hybrid DFT (HSE06) predicts that NpLi₆RbO₆ (space group R3̄m) has a calculated minimum direct energy gap of 3.23 eV.
hybrid DFT (HSE06) predicts that C12H15NO4 (space group P-1) has a calculated minimum direct energy gap of 2.40 eV and a calculated electronic band gap Eg with SOC included of 2.35 eV.
DFT (r2SCAN) gives SnCa₅S₆ (space group C2/m) a calculated minimum direct energy gap of 2.46 eV and a calculated electronic band gap Eg with SOC included of 2.18 eV.
hybrid DFT (HSE06) gives TcCs₂F₇ (space group C2/c) a calculated minimum direct energy gap of 3.90 eV.
hybrid DFT (HSE06) gives TaK₂CsTe₄ (space group I4̄2m) a calculated minimum direct energy gap of 1.88 eV, a calculated electronic band gap Eg with SOC included of 1.76 eV and a calculated Eg^dir (with SOC) of 1.76 eV.
DFT (r2SCAN) predicts that PtNaRbF₆ (space group P312) has a calculated minimum direct energy gap of 3.41 eV and a calculated electronic band gap Eg with SOC included of 3.10 eV.
hybrid DFT (HSE06) predicts that Ba₂VO₉P₂ (space group C2/c) has a calculated minimum direct energy gap of 3.98 eV.
r2SCAN+rVV10 gives EuCaBr₄ (space group P2/m) a calculated minimum direct energy gap of 1.20 eV.
hybrid DFT (HSE06) predicts that GaAgGeS₄ (space group P1) has a calculated minimum direct energy gap of 2.65 eV and a calculated electronic band gap Eg with SOC included of 2.64 eV. When GaAgGeS4 (Fdd2) is measured, the band gap is 2.8 eV. When GaAgGeS4 (orthorhombic Fdd2) is measured, the band gap is 2.84 eV (300 K).
hybrid DFT (HSE06) predicts that Mg₂K₃RbGe₂ (space group Pm) has a calculated minimum direct energy gap of 0.53 eV and a calculated electronic band gap Eg with SOC included of 0.20 eV.
hybrid DFT (HSE06) gives SrMnCl4 (space group I41/amd) a calculated minimum direct energy gap of 5.72 eV.
hybrid DFT (HSE06) predicts that KLiBi2F8 (space group P-1) has a calculated minimum direct energy gap of 5.58 eV, a calculated electronic band gap Eg with SOC included of 4.87 eV and a calculated Eg^dir (with SOC) of 5.03 eV.